DFT results

Al3O3N [R-3m]; r2SCAN; ΔH_f: -2.79 eV/atom
V₅₄Be [P4/mmm], no spin; r2SCAN; ΔH_f: 0.04 eV/atom
Sc₇Cu₂Te₂ [Imm2]; r²SCAN+rVV10; ΔH_f: -0.60 eV/atom
La₂Sc₂Si₂O [I4/mmm]; r2SCAN; ΔH_f: -1.56 eV/atom
NbPdTe₅ [Cmcm]; vdW-DF-cx; ΔH_f: -0.37 eV/atom
Ba₂MnGe₂OS₆ [P4̄2₁m]; r2SCAN; ΔH_f: -1.50 eV/atom
beta-beryllium oxide; r2SCAN; ΔH_f: -2.96 eV/atom; vs measured: BeO (α, P63mc): formation enthalpy = -145.4 kcal/mol (298 K)
Zn3Ni36VO40 [P-1]; HSE06; ΔH_f: -1.49 eV/atom
titanium(IV) nitrate (Ti(NO₃)₄) [P2₁/c]; r²SCAN+rVV10; ΔH_f: -0.81 eV/atom
Lu₂ZrO₅ [P1̄], no spin; r2SCAN; ΔH_f: -3.79 eV/atom
TiTa₂Se₇ [C2/m]; r²SCAN+D4; ΔH_f: -0.94 eV/atom
Sr₁₁CaCo₆Si₁₂O₄₂ [P1]; r²SCAN+U; ΔH_f: -3.02 eV/atom
Nd4Au5Zn3 [Pm]; r2SCAN; ΔH_f: -0.76 eV/atom
MoCrBe4 [P-3m1]; r2SCAN; ΔH_f: -0.27 eV/atom
Hf₂Ta₂Al₃ [P6/mmm]; r2SCAN; ΔH_f: -0.41 eV/atom
HfMoN₂ [Pnma]; r2SCAN; ΔH_f: -1.26 eV/atom
PdSe2 [C2/c]; r2SCAN; ΔH_f: -0.32 eV/atom
SrCaSmBiO6 [Pc]; r²SCAN+rVV10; ΔH_f: -2.70 eV/atom
Mg8B56O [Pmm2], no spin; r2SCAN; ΔH_f: -0.19 eV/atom
CsCl-type LaZn [Pm3̄m]; r2SCAN; ΔH_f: -0.33 eV/atom; vs measured: formation enthalpy = -59.99 kJ/mol (powder, 298 K, solution calorimetry in liquid tin)
Nd₂CuGe₃ [Fmmm]; r2SCAN; ΔH_f: -0.80 eV/atom
Pd₅Au₇ [C2/m]; r²SCAN+rVV10; ΔH_f: -0.11 eV/atom
Ca₅V₃O₁₂ [Pnma]; r2SCAN; ΔH_f: -3.09 eV/atom
thortveitite-type erbium disilicate; r2SCAN; ΔH_f: -3.55 eV/atom
ErAgPb [P-62m]; r2SCAN; ΔH_f: -0.46 eV/atom
4H-silicon carbide; r²SCAN+rVV10; ΔH_f: -0.32 eV/atom; vs measured: formation enthalpy = -66.6 kJ/mol, or -0.345 eV/atom (4H)
CaRuB [P4/nmm]; r²SCAN+rVV10; ΔH_f: -0.32 eV/atom
LaPdGa₆ [P4/mmm]; r²SCAN+rVV10; ΔH_f: -0.59 eV/atom
barium germanate (BaGeO₃) [P2₁2₁2₁]; r2SCAN; ΔH_f: -2.48 eV/atom
Ga4GeSb2Te [I-4]; r²SCAN+rVV10; ΔH_f: -0.21 eV/atom
SrPr₂O₄ [Pnma]; r2SCAN; ΔH_f: -3.38 eV/atom
In3O3N [R-3m]; HSE06; ΔH_f: -1.10 eV/atom